Calculated properties

BaZnAg3 (I4mm) was studied in HISS, where its volume per atom equals 24.9 A^3/atom. ordered Mg0.4Zn0.6Se (R3m) was studied in GGA-PBEsol, where its volume per atom equals 23.8 A^3/atom. ordered BaIn0.5Ga1.5 (Cm) was studied in HSE06, where its volume per atom equals 27.7 A^3/atom. Within GGA-PBEsol, potassium monoxide (K2O) (Pnma) is found to have a volume per atom of 19.8 A^3/atom. In experiments on K2O (Fm-3m), the volume is 22.22 Å³/atom (diffraction).